CsCl-type ScRu: theory against experiment

### Formation energy
| source | value | notes |
|---|---|---|
| expt. | -89 kJ/mol, or -0.4612 eV/atom | formation enthalpy, powder, direct synthesis calorimetry |
| rev-vdW-DF2 | -0.547 eV/atom | calculated |
| PBEsol+SOC | -0.489 eV/atom | calculated |
| r2SCAN | -0.559 eV/atom | calculated |
| LDA | -0.562 eV/atom | calculated |
| HSE06 | -0.673 eV/atom | calculated |
| PBE | -0.51 eV/atom | calculated |
| PBE0 | -0.687 eV/atom | calculated |
| optB86b-vdW | -0.547 eV/atom | calculated |
| MS2 | -0.511 eV/atom | calculated |
| r²SCAN+D3 | -0.58 eV/atom | calculated |
| PET-OMAD-S (machine-learned potential) | -0.504 eV/atom | calculated |
| SCAN | -0.613 eV/atom | calculated |
| PBEsol | -0.494 eV/atom | calculated |
| HSEsol | -0.677 eV/atom | calculated |

### Density
| source | value | notes |
|---|---|---|
| expt. | 7.4 g/cm³ | B2 |
| derived from the RPA on the volume (on r²SCAN's orbitals) | 7.4 g/cm³ | calculated |
| r2SCAN | 7.45 g/cm³ | calculated |
| r²SCAN+rVV10 | 7.52 g/cm³ | calculated |
| PBE | 7.324 g/cm³ | calculated |
| revTPSS | 7.56 g/cm³ | calculated |
| PBEsol | 7.62 g/cm³ | calculated |

### Volume
| source | value | notes |
|---|---|---|
| expt. | 16.43 Å³/atom | diffraction |
| HSE06+D3 | 15.41 Å³/atom | calculated |
| LDA | 15.4 Å³/atom | calculated |
| PBE+rVV10L | 16.39 Å³/atom | calculated |
| optB88-vdW | 16.36 Å³/atom | calculated |
| PW91 | 16.51 Å³/atom | calculated |
| B3LYP | 16.71 Å³/atom | calculated |
| PBE0 | 16.21 Å³/atom | calculated |
| revTPSS | 16.05 Å³/atom | calculated |
| HSE06 | 16.2 Å³/atom | calculated |
| PET-MAD (a learned potential that was trained on r²SCAN), at its own relaxed structure and not DFT's | 16.31 Å³/atom | calculated |
| PBE | 16.55 Å³/atom | calculated |
| WC | 15.94 Å³/atom | calculated |
| PBEsol | 15.91 Å³/atom | calculated |
| r2SCAN | 16.29 Å³/atom | calculated |

### Young's modulus
| source | value | notes |
|---|---|---|
| expt. | 155 GPa | B2 |
| PET-OMat-S (machine-learned potential) | 120.2 GPa | calculated |
| RPBE | 136.2 GPa | calculated |
| WC | 159.5 GPa | calculated |
| SevenNet-l3i5 (machine-learned potential) | 113.8 GPa | calculated |
| r2SCAN | 153 GPa | calculated |
| PBEsol | 154 GPa | calculated |
| PBE | 145.5 GPa | calculated |
| LDA | 162.6 GPa | calculated |
| CHGNet 0.3.0 (machine-learned potential) | 63.77 GPa | calculated |
| AM05 | 153 GPa | calculated |
| PET-OMAD-S (machine-learned potential) | 131.3 GPa | calculated |
| PET-MAD-S 1.6 (machine-learned potential) | 143.5 GPa | calculated |

### Melting point
| source | value | notes |
|---|---|---|
| expt. | 2210 °C, or 2483 K | CsCl type |
| expt. | 2473 K | B2 |
| PBEsol | 1865 K | calculated |
| r2SCAN | 1903 K | calculated |

### Lattice constant a
| source | value | notes |
|---|---|---|
| expt. | 3.203 Å | experimental lattice constant quoted from earlier work |
| r2SCAN | 3.199 Å | calculated |
| PBE0 | 3.188 Å | calculated |
| PBE | 3.211 Å | calculated |
| B3LYP | 3.221 Å | calculated |
| revPBE+D3 | 3.152 Å | calculated |
| LDA | 3.134 Å | calculated |
| vdW-DF2 | 3.275 Å | calculated |
| AM05 | 3.165 Å | calculated |
| LAK | 3.242 Å | calculated |
| rev-vdW-DF2 | 3.186 Å | calculated |
| optB86b-vdW | 3.183 Å | calculated |
| optB88-vdW | 3.198 Å | calculated |
| PBEsol | 3.169 Å | calculated |
| HSE06 | 3.186 Å | calculated |